TiVO₄ (space group I4̄m2) was studied in GGA-PBEsol, where its D(E) averaged from about 0.2 eV below to about 0.2 eV above EF equals 0.523 states/eV per atom, its spin polarization around the Fermi energy equals 90.01 % and its maximum spin magnetic moment on a single atom equals 0.905 μB.
Within r²SCAN+D4, a 2D sheet of magnesium thioaluminate (MgAl₂S₄) (space group R3̄m) (1-layer slab) is found to have a mh* (harmonic average over directions) of 0.670 m₀.
Within PET-OMAD-S+D3(BJ) (machine-learned potential), MgZnBr₄ (space group C2/m) is found to have a compression modulus of 26 GPa.
Within SCAN, Na₂Li₂Se₃S (space group P3m1) (remark: doubtful: it includes the strain energy of another functional's geometry) is found to have a ΔHf of -0.97 eV per atom.
The (010) surface plane of InAl₂Sb₃ (space group Imm2) (thickness t = 6.7 Å) was studied in PBE+D3(BJ), where its CBM depth below vacuum equals 4.69 eV.
Within GGA-PBE, CuAlCr₄S₈ (space group I4̄m2) is found to have an a of 7.047 angstrom and a lattice constant c of 9.961 angstrom.
Within GGA-PBEsol, Ni₂CuSn (space group Ama2) is found to have a V/N of 12.8 Å^3/atom. When Ni2CuSn (Fm-3m) is measured, the volume is 13.05 Å³/atom (diffraction).
Mg3Zn2O5 (space group C2/m) was studied in GGA-PBE, where its V/N equals 9.8 Å^3/atom.
In-site Cd (Cd_In) in InAlN₂ (space group P3m1) ((0001) biaxial strain ε∥ = +1.5% (ordered-cell indexing), 1 of 9 sublattice sites) was studied in GGA-PBEsol (remark: doubtful: the moment doesn't fit the electron count, so bands are partly filled on this k-mesh), where its total spin moment ms of the cell equals 0.777 μB and its maximum spin magnetic moment on a single atom equals 0.109 μB.
Within HSE06@PBE, a neutral Si vacancy (V_Si) (site 1 of 2) in Cs₃La₃Si₂I₄ (space group Cc) (simulation box of 24 atoms) is found to have a total spin moment ms of the cell of 2 μB and a maximum spin magnetic moment on a single atom of 0.141 μB.
Sr₂TiNbO₆ (space group I4/m) was studied in SevenNet-l3i5 (machine-learned potential), where its V/N equals 12.9 Å^3/atom.
γ-Si3N4 (space group Fd-3m) was studied in GGA-PBEsol, where its highest Γ-point phonon frequency of the simulation cell equals 953.1 cm⁻¹.
A neutral Ba self-interstitial (Baᵢ) in Ba₂ZrSnO₆ (space group I4/m) (30-atom cell, chemical potentials of the pure elements) was studied in GGA-PBE (remark: doubtful), where its formation energy E_f equals 9.66 eV.
CsKF₂ (space group P4/mmm) was studied in GGA-PBEsol, where its elastic stiffness coefficient c33 equals 56.89 GPa, its elastic stiffness coefficient c44 equals 9.26 GPa, its ν (Hill average) equals 0.302, its longitudinal sound speed in the polycrystalline material equals 3.467 km s⁻¹, its polycrystalline shear wave velocity equals 1.848 km s⁻¹ and its θD^el equals 216.0 K.
TiNbGe2Si2 (space group C2) was studied in PET-OMAD-S (machine-learned potential), where its Voigt–Reuss–Hill shear modulus equals 104.6 GPa, its aggregate Young's modulus Y (VRH) equals 251.6 GPa and its ν (Hill average) equals 0.203.
Within GGA-PBE, the (112̄0) surface plane of MnCoS₂ (space group R3̄m) (thickness t = 5.3 Å) is found to have a calculated VBM–CBM gap of 0.00 eV.
The (010) surface plane of CoPtGeSi (space group Pmc2₁) (thickness t = 6.0 Å) was studied in GGA-PBE, where its work function Φ equals 4.60 eV.
A neutral monovacancy (V_Pd) (site 2 of 2) in dhcp palladium (space group P6₃/mmc) (36-atom cell, chemical potentials of the pure elements) was studied in GGA-PBEsol, where its formation energy E_f equals 1.42 eV.
A (001)-oriented film of barium chloride (BaCl₂) (≈9 Å thick, Cl → I substitution at the outermost Cl sites) was studied in GGA-PBEsol, where its CBM depth below vacuum equals 2.22 eV.
The (0001) surface of alpha-quartz SiO2 (space group P3221) (9.1 Å film) was studied in PBE0@PBE, where its calculated VBM–CBM gap equals 6.50 eV. As measured, bulk SiO2 (hexagonal, P3121) has a band gap of 8.9 eV (direct).
Within rigid-ion Morse (force field), the (110) surface plane of B1 zinc oxide (thickness t = 9.1 Å) is found to have a surface formation energy of 1.94 J/m2.
Within RPBE, the (001) surface plane of RuCoAl₂ (space group P2₁) (thickness t = 4.7 Å) is found to have a work function Φ of 4.22 eV.
Within GGA-PBEsol, Sc₂In₂AlGaN₆ (space group Cm) is found to have a mean bond length at the Al site for 5-fold coordination of 2.119 angstrom and a mean bond length at the Ga site for 5-fold coordination of 2.116 angstrom.
Within r²SCAN+D3(BJ), a sheet of alpha-AgF2 (space group Pbca) (1 layer) is found to have a work function Φ of 7.28 eV.
The (11-20) surface of NbP (space group P-6m2) (6.7 Å film) was studied in LDA, where its D(E) averaged from about 0.2 eV below to about 0.2 eV above EF equals 0.684 states/eV per atom.
Within r²SCAN, the (100) surface plane of SiGeO₄ (space group P4̄2₁m) (thickness t = 6.5 Å) is found to have a CBM depth below vacuum of 5.45 eV.
Within GGA-PBE, the (010) surface plane of iron diantimonide (FeSb₂) (space group Pnnm) (thickness t = 13.0 Å) is found to have a D(E) averaged from about 0.2 eV below to about 0.2 eV above EF of 0.835 states/eV per atom, a spin polarization around the Fermi energy of -31.13 % and a maximum spin magnetic moment on a single atom of 2.038 μB.
Nb-site Ta (Ta_Nb) in NbMoS₄ (space group P6̄m2) ((0001)-oriented, in-plane biaxial strain of +3%, 1 of 4 sites doped) was studied in PBE+D3(BJ), where its D(E) averaged from about 0.4 eV below to about 0.4 eV above EF equals 0.357 states/eV per atom.
InGaS3 (space group R32) was studied in GGA-PBEsol, where its ΔHf equals -0.55 eV per atom.
Within LDA, GeSb₂SeTe₃ (space group R3m) (remark: without LO-TO splitting) is found to have a maximum zone-center phonon frequency (no LO-TO splitting) of 189 cm⁻¹.
BaSbBr (space group Fdd2) was studied in GGA-PBEsol, where its lowest ω_opt(Γ) (< 0 if imaginary) equals 28.79 cm⁻¹.
Within GGA-PBEsol, a (001) film of MnS (about 12 Å thick) (remark: not the ground state) is found to have a magnetic moment per atom of 2.08 μB/atom.